Simulation summary

Li₂BaMg₂Ge₂ [R3̄m, rhombohedral] / SOGGA / volume 22.1 Å³/atom; vs experiment: volume = 22.88 Å³/atom (298 K, diffraction)
Ca3BAsO3 [P63/mmc] / PBEsol / bulk modulus 68 GPa
BaScGeF [P4/nmm, tetragonal], biaxial ε∥ = +2%, (110) plane / r2SCAN+D3(BJ) (remark: without LO-TO splitting) / top optical phonon 260 cm-1
rutile-type OsO₂, +5.4% [110]/[001] shear strain / PBEsol / phonon-limited resistivity at 300 K 35.0 μΩ cm; vs experiment: unstrained OsO2 (P42/mnm): resistivity = 60 μΩ cm (single crystal, 300 K, approximate)
Nb₃Zn₂ [I4/mmm, tetragonal], in the unit cell of Nb₃Au₂ / optB88-vdW / density of states within about 0.2 eV of the Fermi level 0.880 states/eV per atom
NbPdAl [I4mm, tetragonal] / SevenNet-l3i5 (machine-learned potential) / lowest optical phonon at the zone centre (negative if imaginary) 113.4 cm⁻¹
RhPt2Al3 [P4/mmm] / PBEsol+DMFT / largest lasting moment of a d shell in the paramagnet 0.057 μB / largest instantaneous moment of a d shell 1.110 μB / mass enhancement of the quasiparticles 1.022
CaMg2Bi2 [P-3m1], at 0.5 GPa / r2SCAN (remark: without LO-TO splitting) / top optical phonon 243 cm-1
Ruddlesden–Popper NaLaTiO₄ / HSE06 / volume 13.2 Å³/atom
Sn₃Pb₃Si₂ [P3m1, trigonal], (0001)-plane biaxial strain: +1%, cell clamped out of plane / PBEsol / density of states within about 0.2 eV of the Fermi level 0.226 states/eV per atom / energy relative to the unstrained cell 1.807 meV/atom / mean in-plane stress, positive in tension 0.891 GPa
Li₂SiTeO₆ [R3, rhombohedral] / PBEsol / mean electron mass 0.65 m_e
SrBe₂P₂ [P3̄m1, trigonal] / PET-OMat-S (machine-learned potential) / shear modulus (Hill average) 54.76 GPa / Young's modulus (Hill average) 131.2 GPa / elastic constant C11 152.3 GPa / elastic constant C12 23.47 GPa / elastic constant C13 36.42 GPa / elastic constant C33 154.9 GPa
Hf₂NbZn [P4/mmm, tetragonal] / PET-OMAD-S (machine-learned potential) / lowest optical phonon at the zone centre (negative if imaginary) 85.16 cm⁻¹
Ir₂B₃ [P6₃/mmc, hexagonal] / LDA (VWN) / density of states within about 0.2 eV of the Fermi level 0.219 states/eV per atom
Ru₂GeO [R3m, rhombohedral] / RPA@r2SCAN / energy of formation -0.11 eV/atom
Ca₂N₂F [C2/c, monoclinic] / r2SCAN / density of states within about 0.2 eV of the Fermi level 0.263 states/eV per atom
Ta₅W [P3̄m1, trigonal], P = 16 GPa / r2SCAN / lattice constant a 4.537 Å / lattice constant c 5.554 Å / density 18.25 g/cm³ / mean distance to the nearest neighbour 2.767 Å / shortest distance from Ta to its first shell of neighbours 2.766 Å / longest distance from Ta to its first shell of neighbours 3.230 Å
Ti3Ru [Immm] / AM05 / density of states within about 0.2 eV of the Fermi level 1.123 states/eV per atom / mean Fermi velocity 2.601 10⁵ m/s
AsSBr [P1̄, triclinic], P = 2 GPa / LDA (remark: without LO-TO splitting) / top optical phonon 345 cm-1
NaGaAs [C2/m, monoclinic] / PET-MAD-S 1.6 (machine-learned potential) (remark: without LO-TO splitting) / top optical phonon 262 cm-1
Ga2GeS [R-3m] / PET-OMat-S (machine-learned potential) / shear modulus (Hill average) 20.95 GPa / Young's modulus (Hill average) 55.82 GPa / elastic constant C11 87.11 GPa / elastic constant C12 45.58 GPa / elastic constant C13 38.59 GPa / elastic constant C33 80.25 GPa
KMg₂InSe₂S₂ [Fmm2, orthorhombic] / PBEsol / shear modulus (Hill average) 10.07 GPa / Young's modulus (Hill average) 27.32 GPa / highest zone-centre vibration of the computed cell 319.1 cm⁻¹ / Poisson's ratio (Hill average) 0.356 / longitudinal speed of sound in a polycrystal 3.701 km/s / transverse speed of sound in a polycrystal 1.748 km/s
Pb3CdS4 [R-3m] / r2SCAN / volume 24.9 Å³/atom
AlGaP2 [Pmn21] / GFN1-xTB (tight binding) / volume 23.0 Å³/atom
Zr₂SnS₂Se₄ [P3m1, trigonal], +2.4% [112̄0] uniaxial strain / HISS / computed band gap 1.20 eV
LiAgIn2 [Fm-3m] / vdW-DF / density of states within about 0.2 eV of the Fermi level 0.339 states/eV per atom / mean Fermi velocity 12.85 10⁵ m/s
V2InN [R-3m] / MACE-MPA-0 (machine-learned potential) / bulk modulus 123 GPa
HfTi₂C₃ [P3m1, trigonal] / HSE12s / computed band gap 0.00 eV
ordered MgGe₂TeS₀.₅Se₁.₅ [Cm, monoclinic] / TM (remark: doubtful: it includes the strain energy of another functional's geometry) / energy of formation -0.46 eV/atom
La₄Mg₃Ga [R3̄m, rhombohedral] / PBEsol / bulk modulus 41 GPa
LiZrRhSn [F4̄3m, cubic] / BEEF-vdW / Poisson's ratio (Hill average) 0.277 / longitudinal speed of sound in a polycrystal 5.165 km/s / transverse speed of sound in a polycrystal 2.870 km/s / elastic Debye temperature 369.4 K
NbMoSeTe₃ [P3m1, trigonal], biaxial ε∥ = +1.5%, (0001) plane / N12-SX / computed band gap 0.00 eV